DFT results

- Al2In4P3As3 [P3m1]: GGA-PBEsol shear sound speed (polycrystalline) 2.658 km/s, elastic Debye temperature θ_D 302.2 K
- PtPd2Cu9 intermetallic [I4/mmm], I4/mmm order with 67% unlike pairs: EAM (force field) shear sound speed (polycrystalline) 1.880 km/s, elastic Debye temperature θ_D 272.2 K
- MgCd3S2Te2 [Pmm2]: GGA-PBEsol shear sound speed (polycrystalline) 1.718 km/s, elastic Debye temperature θ_D 188.1 K
- tantalum digermanide (TaGe2) [P4/nmm]: r²SCAN shear sound speed (polycrystalline) 3.184 km/s, elastic Debye temperature θ_D 408.7 K
- ZnHgSeTe [P1], P1 order with 58% unlike pairs: Stillinger-Weber (force field) shear sound speed (polycrystalline) 1.756 km/s, elastic Debye temperature θ_D 193.1 K
- vanadium nickel silicide VNiSi [P63/mmc]: r²SCAN shear sound speed (polycrystalline) 3.699 km/s, elastic Debye temperature θ_D 541.8 K
- La2AsBi [Imma]: PET-OMAD-S (machine-learned potential) shear sound speed (polycrystalline) 1.418 km/s, elastic Debye temperature θ_D 149.4 K
- calcium lutetium silicide CaLuSi2 [Amm2]: GGA-PBEsol shear sound speed (polycrystalline) 3.219 km/s, elastic Debye temperature θ_D 384.5 K
- Co4RuNi intermetallic [P-6m2]: GGA-PBEsol shear sound speed (polycrystalline) 3.499 km/s, elastic Debye temperature θ_D 522.6 K
- MnGeF6 [P-1]: HSE06 shear sound speed (polycrystalline) 2.531 km/s, elastic Debye temperature θ_D 341.7 K
- Al3GaP3Sb [R3m]: r²SCAN shear sound speed (polycrystalline) 3.708 km/s, elastic Debye temperature θ_D 434.3 K
- strontium zinc oxide SrZn2O3 [Immm]: HSE06 shear sound speed (polycrystalline) 3.172 km/s, elastic Debye temperature θ_D 456.1 K
- cobalt aluminum silicide Co3Al3Si [R-3m]: GGA-PBEsol shear sound speed (polycrystalline) 4.166 km/s, elastic Debye temperature θ_D 597.4 K
- zinc-blende gallium antimonide [F-43m]: GGA-PBEsol shear sound speed (polycrystalline) 2.354 km/s, elastic Debye temperature θ_D 254.6 K [experiment: transverse speed of sound 2.52 km/s, Debye temperature 266 K (zincblende, 300 K)]
- CrNiPd6 intermetallic [P4/mmm]: GGA-PBEsol (remark: not the ground state; doubtful) shear sound speed (polycrystalline) 2.576 km/s, elastic Debye temperature θ_D 358.2 K
- Hf3TiBi2As2 [P-6m2]: PET-MAD-S 1.6 (machine-learned potential) shear sound speed (polycrystalline) 2.285 km/s, elastic Debye temperature θ_D 271.4 K
- titanium platinum silicide TiPtSi [P63mc]: optPBE-vdW shear sound speed (polycrystalline) 2.602 km/s, elastic Debye temperature θ_D 346.3 K
- KTlCdSnTe4 [I222]: GGA-PBEsol shear sound speed (polycrystalline) 1.456 km/s, elastic Debye temperature θ_D 151.7 K
- strontium lead telluride SrPb2Te3 [Immm]: LDA shear sound speed (polycrystalline) 1.839 km/s, elastic Debye temperature θ_D 188.9 K
- ZFO (ZnFe2O4) [Imma]: HSE06 shear sound speed (polycrystalline) 3.706 km/s, elastic Debye temperature θ_D 563.3 K [experiment: ZnFe2O4 (Fd-3m): transverse speed of sound 3.425 km/s (single crystal, Hill average of ultrasonic elastic constants of Watanabe et al.), Debye temperature 518.8 K (single crystal, from elastic constants, from ultrasonic elastic constants of Watanabe et al.)]
- Sc2SbPO6 [R3m]: GGA-PBEsol shear sound speed (polycrystalline) 2.710 km/s, elastic Debye temperature θ_D 373.2 K
- MnRhCoSi [F-43m]: r²SCAN shear sound speed (polycrystalline) 3.391 km/s, elastic Debye temperature θ_D 490.9 K
- CsKMgPb intermetallic [Ama2]: r²SCAN shear sound speed (polycrystalline) 1.194 km/s, elastic Debye temperature θ_D 111.8 K
- Hf2FeIr2CoGa2 [P-4m2]: HSE06 shear sound speed (polycrystalline) 2.679 km/s, elastic Debye temperature θ_D 362.1 K